cadmium cyanamide in R-3m, under biaxial strain of -1.5% in the (11-20) plane; DFT-PBEsol; wavenumber of the lowest-lying optical phonon at the Brillouin zone centre (negative if imaginary) 199.5 cm-1; isotropic average of the lattice thermal conductivity tensor at room temperature 7.018 W/m-K; 300 K lattice thermal conductivity (LTC) transverse to the c axis 6.154 W/m-K; lattice thermal conductivity in the c direction at room temperature 8.744 W/m-K; κl,avg (300 K, no isotope scattering) 7.077 W/m-K
NbW2CN2 in Cm; DFT-HSE06; atomic volume 10.3 A^3/atom
TiAg in Pmma; DFT-HSE06; wavenumber of the lowest-lying optical phonon at the Brillouin zone centre (negative if imaginary) 87.08 cm-1
TaW2S2Se4 in P3m1; vdW-DF3-opt1; heat of formation -0.61 eV/atom
SnSi4C in Cm; PET-OMAD-S (machine-learned potential); highest phonon frequency at q = 0 for the cell used in the calculation 706.7 cm-1
Nb3Mo5 in Fmmm; DFT-r2SCAN; atomic volume 16.4 A^3/atom
RhPtAl2 in Pmmm; r2SCAN+SOC; heat of formation -1.06 eV/atom
Ru2RhNiAl4 in Pmm2; DFT-PBEsol; heat of formation -0.80 eV/atom
Nb4CuAg in P4mm; rev-vdW-DF2 (remark: doubtful: it includes the strain energy of another functional's geometry); formation energy referenced to the P4/nmm phases of Nb2Cu and Nb2Ag 10.31 meV atom⁻¹
Mg6CuZn in I4/mmm; DFT-PBEsol; bulk modulus 46 GPa
Cu10InSn in C2/m; DFT-r2SCAN; atomic volume 13.1 A^3/atom
Na2MgHgF6 in R3; DFT-r2SCAN; unit-cell edge length a 5.618 Å; unit-cell parameter c 14.53 Å; crystallographic density Dx 4.827 g cm⁻³; nearest-neighbor distance averaged over all atoms 2.072 Å
LaNi2Ga in P63/mmc; PET-OMat-S (machine-learned potential); C44 19.31 GPa; Poisson's ratio (Hill) 0.333; longitudinal acoustic velocity (polycrystalline average) 4.061 km s⁻¹; transverse acoustic velocity vT in polycrystalline form 2.031 km s⁻¹; elastic-constant Debye temperature TD 257.2 K
PdTeSe4 in P2/m; DFT-PBEsol; bulk modulus 50 GPa
B4P2AsSb in Amm2, at 2.5 GPa; DFT-HSE06; calculated energy gap 1.27 eV
PdAu2AgIn in P3m1, on the lattice of CoAu2AgIn; DFT-PBEsol; wavenumber of the lowest-lying optical phonon at the Brillouin zone centre (negative if imaginary) 80.05 cm-1
CsHS in I4/m; DFT-r2SCAN; static dielectric constant ε0 8.0
Ga2SeS2 in Cm; r2SCAN+D4; atomic volume 24.5 A^3/atom
VMoN in Imma; r2SCAN+SOC; DOS near EF (about ±0.2 eV) 0.459 states/eV per atom
KRhS2 in R-3m; PET-MAD-S 1.6 (machine-learned potential); wavenumber of the lowest-lying optical phonon at the Brillouin zone centre (negative if imaginary) 123.1 cm-1; isotropic average of the lattice thermal conductivity tensor at room temperature 11.62 W/m-K; 300 K lattice thermal conductivity (LTC) transverse to the c axis 14.97 W/m-K; lattice thermal conductivity in the c direction at room temperature 4.910 W/m-K; κl,avg (300 K, no isotope scattering) 11.72 W/m-K
TiRh2Al3 in P4/mmm, under biaxial strain of +0.75% in the (001) plane; DFT-HSE06; atomic volume 14.2 A^3/atom
delafossite PdCoO2 in R-3m, -0.75% axial strain in the [1-100] direction; DFT-HSE06; calculated energy gap 0.00 eV [measured: unstrained PdCoO2 (R-3m): band gap = 0 eV (a metal, no gap)]
Ca2Zn4Si3Ge in Amm2; DFT-PBEsol (remark: doubtful: it relaxed to a cell whose proportions differ from the given one's by over 8%); atomic volume 17.8 A^3/atom
NbMnPt2 in I4/mmm; DFT-PBEsol (remark: not the ground state); magnetic moment per atom 0.66 μ_B/atom